We ran DFT-PBEsol on a sheet of WMoSe4 (+1.5% uniaxial strain in its plane, at right angles to a shortest lattice vector, other dimensions held) (remark: without LO-TO splitting) and found that its maximum zone-center phonon frequency (no LO-TO splitting) is 341 1/cm.
We ran MEAM (force field) on AlN (+3% biaxial strain in the (0001) plane) and found that its V/N is 10.7 Å3/atom. Experiment gives unstrained AlN (P63mc) a volume of 10.43 Å³/atom (diffraction).
We ran PET-MAD-S 1.6 (machine-learned potential) on Co$_3$PtGeSi$_3$ [R3, No. 146] (+2.4% biaxial strain in the (0001) plane) and found that its V/N is 12.2 Å3/atom.
We ran DFT-PBEsol on Fe$_6$PtNi [P4/mmm, No. 123] (-0.75% uniaxial strain along [110]) and found that its a-axis lattice constant is 3.891 Å, its cell parameter along the c axis is 6.228 Å, its density ρ is 10.37 g/cc, its average nearest-neighbour interatomic distance is 2.467 Å, its shortest Ni–neighbor distance in the first coordination shell is 2.442 Å and its longest center-to-vertex distance in the Ni coordination polyhedron is 2.442 Å.
When ErCo4Si [P-6m2] is calculated with DFT-PBE, the formation energy per atom is -0.33 eV per atom.
When ordered GaSe$_{0.5}$S$_{0.5}$ [P3m1, No. 156] (-4.5% biaxial strain in the (0001) plane) is calculated with PBE+D3(BJ), the computed lowest direct band-gap energy E$_{dir}$ is 2.057 eV.
We ran HSE06@PBE on Na$_3$TaNb$_2$O$_9$ [Amm2, No. 38] and found that its computed lowest direct band-gap energy E$_{dir}$ is 4.424 eV.
We ran MACE-MPA-0 (machine-learned potential) on LiLaTi$_2$O$_6$ [I-42m, No. 121] and found that its V/N is 11.6 Å3/atom.